PBEsol run on Sc₄Al₂CN (P3̄m1) (remark: without LO-TO splitting) finished: top optical phonon = 563 cm⁻¹
optB88-vdW run on TiSe2 (P63mc), +1.6% biaxial strain in the (0001) plane, other dimensions held (remark: without LO-TO splitting) finished: top optical phonon = 286 cm⁻¹
PBEsol run on CsAgCl₂ (R3̄m) (remark: without LO-TO splitting) finished: top optical phonon = 338 cm⁻¹
rVV10 run on TiPtSSe3 (P3m1) (remark: without LO-TO splitting) finished: top optical phonon = 305 cm⁻¹
r2SCAN run on Zn5S3Te2 (C2), +3% uniaxial strain along [010], other dimensions held (remark: without LO-TO splitting) finished: top optical phonon = 295 cm⁻¹
MACE-MPA-0+D3(BJ) (machine-learned potential) run on ZnIn₂SnN₄ (I4̄2m) (remark: without LO-TO splitting) finished: top optical phonon = 610 cm⁻¹
HSE06 run on Li₂CdGeSe₂S₂ (P1) (remark: without LO-TO splitting) finished: top optical phonon = 378 cm⁻¹
r2SCAN run on SrZn₂F₆ (C2/m), (001) plane strained biaxially by +2.4%, remaining dimensions unchanged (remark: without LO-TO splitting) finished: top optical phonon = 451 cm⁻¹
HSE06+D3(BJ) run on 1T-PdS₂ (remark: without LO-TO splitting) finished: top optical phonon = 357 cm⁻¹ [measured: PdS2 (Pbca): highest zone-centre phonon = 482 cm⁻¹ (film, 10 nm, polarized Raman)]
PBEsol run on Bi2Ti4O11 (C2/m), +1% biaxial strain in the (001) plane (remark: without LO-TO splitting) finished: top optical phonon = 877 cm⁻¹
rVV10 run on ordered WS₁.₂₅Se₀.₇₅ (P3m1), at a pressure of 0.5 GPa (remark: without LO-TO splitting) finished: top optical phonon = 411 cm⁻¹
MACE-MPA-0 (machine-learned potential) run on Cu₃N (Pm3̄m), +3% strain along [111], no Poisson relaxation (remark: without LO-TO splitting) finished: top optical phonon = 566 cm⁻¹ [measured: Cu3N (cubic anti-ReO3, Pm-3m): highest zone-centre phonon = 629.1 cm⁻¹ (film, FTIR reflectivity and transmissivity)]
CHGNet 0.3.0 (machine-learned potential) run on full-Heusler MnCo₂Al, (111) in-plane biaxial strain of +1.2% (remark: without LO-TO splitting) finished: top optical phonon = 320 cm⁻¹
HISS run on PbSnTe2 (R3m), -2.4% uniaxial strain along [1-100] (remark: without LO-TO splitting) finished: top optical phonon = 149 cm⁻¹ [measured: unstrained Pb0.5Sn0.5Te (alloy, cubic rocksalt, Fm-3m): highest zone-centre phonon = 29.04 cm⁻¹ (5 K, inelastic neutron scattering)]
PBEsol run on HfTaInAl (P4mm) (remark: without LO-TO splitting) finished: top optical phonon = 326 cm⁻¹
r2SCAN run on ordered CdSe₀.₂₅Te₀.₇₅ (Pm), (001) in-plane biaxial strain of -1% (remark: without LO-TO splitting) finished: top optical phonon = 175 cm⁻¹
r2SCAN run on CsO₃ (P2₁), in the RbO₃ lattice (remark: without LO-TO splitting) finished: top optical phonon = 1088 cm⁻¹
PET-MAD-S 1.6 (machine-learned potential) run on ordered Ca₂CuSb₀.₅As₀.₅Bi (Cm) (remark: without LO-TO splitting) finished: top optical phonon = 246 cm⁻¹
PBEsol run on Al₆P₂AsSb₃ (P3m1), (112̄0) plane strained biaxially by +3%, remaining dimensions unchanged (remark: without LO-TO splitting) finished: top optical phonon = 392 cm⁻¹
PBEsol run on RbNaZn2As2 (P-3m1), on the lattice of RbNaZn2P2 (remark: without LO-TO splitting) finished: top optical phonon = 298 cm⁻¹
r2SCAN run on Mg₃Cd₃Se₂Te₄ (P3m1), (0001) plane strained biaxially by +1%, remaining dimensions unchanged (remark: without LO-TO splitting) finished: top optical phonon = 296 cm⁻¹
PBEsol run on Rb₂ZrClI₃Br₂ (Cm), +3% strain along [001], no Poisson relaxation (remark: without LO-TO splitting) finished: top optical phonon = 295 cm⁻¹
PBEsol run on Ga₂NP (P3m1) (remark: without LO-TO splitting) finished: top optical phonon = 618 cm⁻¹
HSE06+D3 run on cyclohexasulfur (S), at a pressure of 2 GPa (remark: without LO-TO splitting) finished: top optical phonon = 497 cm⁻¹ [measured: S (R-3) at ambient pressure: highest zone-centre phonon = 471 cm⁻¹ (183 K, Raman)]